DFT results

According to r2SCAN, trigonal BiSb2Te3 (No. 164) has a volume of 34.6 Å³ per atom. At the r2SCAN level, cubic Al20Cr2Pr (No. 227) shows a volume of 16.3 Å³ per atom. As measured, Al20Cr2Pr (Fd-3m) has a volume of 16.61 Å³/atom (298 K, diffraction). According to r2SCAN+U, ilmenite-type manganese metastannate has a volume of 12.1 Å³ per atom. Experimentally, MnSnO3 (R-3) has a volume of 12.02 Å³/atom (diffraction). At the r2SCAN level, triclinic As12Be8MoP4Si7 (No. 1) shows a volume of 18.6 Å³ per atom. According to r2SCAN, Y16NiSi31 (Fmm2) (no spin) has a volume of 19.1 Å³ per atom. According to r2SCAN+rVV10, FeB31N32 (C2) has a volume of 9.0 Å³ per atom. At the r2SCAN level, orthorhombic AgGeNaO3 (No. 19) shows a volume of 14.4 Å³ per atom. At the r2SCAN level, hexagonal GaHf3N2 (No. 194) shows a volume of 14.1 Å³ per atom. According to r2SCAN+rVV10, tetragonal BiGaGe2 (No. 122) has a volume of 27.1 Å³ per atom. At the r2SCAN level, rhombohedral Al15CuMg8O32 (No. 166) shows a volume of 9.5 Å³ per atom. At the r2SCAN level, TiCoNi2 (Cmcm) shows a volume of 11.4 Å³ per atom. At the r2SCAN level, trigonal Li18O36PtTa17 (No. 156) shows a volume of 9.6 Å³ per atom. According to HSE06+D3, LiSrSb (Pnma) has a volume of 25.3 Å³ per atom. Measurements on LiSrSb (Pnma) find a volume of 27.29 Å³/atom (diffraction). According to r2SCAN, tetragonal Ga4Nb2Y (No. 139) has a volume of 17.9 Å³ per atom. At the r2SCANh level, monoclinic HfO4Sn (No. 13) shows a volume of 12.0 Å³ per atom. According to r2SCAN, orthorhombic calcium bismuth tantalate has a volume of 13.4 Å³ per atom. When it is measured, the volume is 13.21 Å³/atom (diffraction). According to r2SCAN, orthorhombic barium metavanadate (No. 21) has a volume of 15.8 Å³ per atom. At the r2SCAN+rVV10 level, Lu6UO12 (R-3) shows a volume of 13.2 Å³ per atom. According to r2SCAN+rVV10, monoclinic F6SnZr (No. 13) has a volume of 13.4 Å³ per atom. In the lab, it shows a volume of 13.83 Å³/atom (295 K, diffraction). According to HSE06+D3, monoclinic Au2GeHgSe2Te2 (No. 5) has a volume of 26.2 Å³ per atom. At the r2SCAN+rVV10 level, orthorhombic Bi3GaS6 (No. 36) shows a volume of 24.4 Å³ per atom. At the r2SCAN+D4 level, trigonal Sb3Se2Te (No. 164) shows a volume of 29.7 Å³ per atom. According to r2SCAN, NdPtSi (I41md) has a volume of 21.3 Å³ per atom. At the r2SCAN level, La4Ni2Ru (I-42d) shows a volume of 25.2 Å³ per atom. At the r2SCAN+rVV10 level, monoclinic GeS6Si2 (No. 15) shows a volume of 22.2 Å³ per atom. According to r2SCAN, Zr4PdCu3 (Pmm2) has a volume of 17.9 Å³ per atom. At the r2SCAN+rVV10 level, orthorhombic AlBiS3 (No. 40) shows a volume of 25.7 Å³ per atom. At the r2SCAN level, Pt5Cu2 (C2/c) shows a volume of 14.4 Å³ per atom. At the r2SCAN level, tetragonal CaGa3Pt (No. 107) shows a volume of 19.3 Å³ per atom. According to r2SCAN, orthorhombic C2Nb2Ti (No. 70) has a volume of 12.8 Å³ per atom. At the r2SCAN level, tetragonal RuTh2 (No. 140) (spin-unpolarized) shows a volume of 25.5 Å³ per atom. At the r2SCAN level, trigonal CaO6PdTe (No. 163) shows a volume of 12.9 Å³ per atom.